{"formula": "Ni2PCl", "sg": "P4mm", "xc": "rev-vdW-DF2", "density [g/cm³]": 4.688, "mean distance to the nearest neighbour [Å]": 2.259, "lattice constant a [Å]": 3.486, "lattice constant c [Å]": 5.356, "mean distance from the Ni site to its 4 nearest neighbours [Å]": 2.316}
{"formula": "CaV2As2", "sg": "P-3m1", "case": "(0001) in-plane biaxial strain of +1.5%", "xc": "DFT (LDA)", "density of states within about 0.2 eV of the Fermi level [states/eV per atom]": 0.478, "energy relative to the unstrained cell [meV/atom]": 5.378, "mean in-plane stress, positive in tension [GPa]": 3.012}
{"formula": "Hf2TiC3", "sg": "P-3m1", "xc": "MS2", "volume [Å³/atom]": 11.6}
{"formula": "SrNi2As2", "sg": "I4/mmm", "case": "(001) in-plane biaxial strain of +3%", "xc": "DFT-PBE", "density of states within about 0.2 eV of the Fermi level [states/eV per atom]": 0.545, "energy relative to the unstrained cell [meV/atom]": 9.600, "mean in-plane stress, positive in tension [GPa]": 3.354}
{"formula": "In4Ga3P6As", "sg": "Cm", "xc": "DFT-HSE06", "calculated smallest direct gap [eV]": 1.587}
{"formula": "MnCoPdNi", "sg": "Pmm2", "case": "+4.5% biaxial strain parallel to (001), zero out-of-plane strain", "xc": "DFT-PBEsol", "magnetic moment [μB/atom]": 1.59}
{"formula": "Mn7Ni8Sn", "sg": "R-3m", "xc": "DFT-PBE", "largest spin moment on one atom [μB]": 3.550}
{"formula": "wurtzite manganese monoxide", "sg": "P6_3mc", "case": "ferromagnetically ordered", "xc": "AM05", "magnetic moment [μB/atom]": 2.50}
{"formula": "m-hafnia", "case": "uniaxial strain ∥ [001]: -2%", "experiment": "unstrained HfO2 (P21/c): volume 11.53 Å³/atom (diffraction)", "xc": "DFT-PBEsol", "volume [Å³/atom]": 11.1}
{"formula": "ordered Sc0.6In0.4N", "sg": "I4/mmm", "case": "(001) in-plane biaxial strain of +1.5%", "xc": "DFT-PBE", "strain normal to the (001) plane [%]": -1.183}
{"formula": "Y2ScAlN4", "sg": "P2/m", "case": "at 6 GPa", "xc": "DFT-r2SCAN", "lattice constant a [Å]": 5.597, "lattice constant b [Å]": 3.230, "lattice constant c [Å]": 5.625, "density [g/cm³]": 5.315, "mean distance to the nearest neighbour [Å]": 2.241, "shortest distance from Sc to its first shell of neighbours [Å]": 2.233}
{"formula": "K2NiF4-type Sr2ZrO4", "case": "uniaxial strain ∥ [001]: -2.4%", "xc": "DFT-PBEsol", "calculated band gap [eV]": 3.03}
{"formula": "juangodoyite (Na2CuC2O6)", "xc": "DFT-PBE", "formation energy [eV/atom]": -1.48}
{"formula": "rock salt titanium mononitride", "case": "uniaxial strain ∥ [001]: +1%", "xc": "MEAM (force field)", "energy relative to the unstrained cell [meV/atom]": 1.754, "uniaxial stress, positive in tension [GPa]": 5.819}
{"formula": "SrHfSb2S2", "sg": "P4mm", "xc": "DFT-PBEsol", "remark": "doubtful: it includes the strain energy of another functional's geometry", "formation energy [eV/atom]": -1.03}
{"formula": "ordered Hf0.5Zr0.5W2", "sg": "F-43m", "xc": "DFT (LDA)", "density of states within about 0.2 eV of the Fermi level [states/eV per atom]": 0.443}
{"formula": "In4AlGaSe3S3", "sg": "Cm", "case": "-1% biaxial strain in the (001) plane", "xc": "PBE+D3(BJ)", "hole mass (harmonic mean over directions) [m_e]": 0.406, "energy relative to the unstrained cell [meV/atom]": 1.009, "mean in-plane stress, positive in tension [GPa]": -0.692}
{"formula": "Ge5C", "sg": "I-4m2", "xc": "MACE-MPA-0 (machine-learned potential)", "formation energy [eV/atom]": 0.34}
{"formula": "ordered Ge0.5Si0.5O2", "sg": "Cmmm", "case": "uniaxial strain ∥ [100]: +1.2%", "xc": "rigid-ion Morse (force field)", "volume [Å³/atom]": 8.9}
{"formula": "Ga6AlP7", "sg": "R3m", "xc": "PET-OMat-S+D3(BJ) (machine-learned potential)", "volume [Å³/atom]": 20.2}
{"formula": "InTaO2", "sg": "R-3m", "xc": "DFT-PBE", "density of states within about 0.2 eV of the Fermi level [states/eV per atom]": 0.442, "mean Fermi velocity [10⁵ m/s]": 5.982}
{"formula": "Cr3Ru3P2", "sg": "Pm", "xc": "PET-OMat-S (machine-learned potential)", "shear modulus (Hill average) [GPa]": 82.12, "Young's modulus (Hill average) [GPa]": 219.0, "Poisson's ratio (Hill average)": 0.334, "longitudinal speed of sound in a polycrystal [km/s]": 6.237, "transverse speed of sound in a polycrystal [km/s]": 3.117, "elastic Debye temperature [K]": 445.1}
{"formula": "Ti4V3N7", "sg": "C2/m", "case": "uniaxial strain ∥ [100]: -1%", "xc": "DFT-PBEsol", "calculated band gap [eV]": 0.00}
{"formula": "CdGeN2 (cadmium germanium nitride)", "sg": "P3m1", "xc": "DFT-PBE", "density of states within about 0.2 eV of the Fermi level [states/eV per atom]": 0.111, "mean Fermi velocity [10⁵ m/s]": 1.777}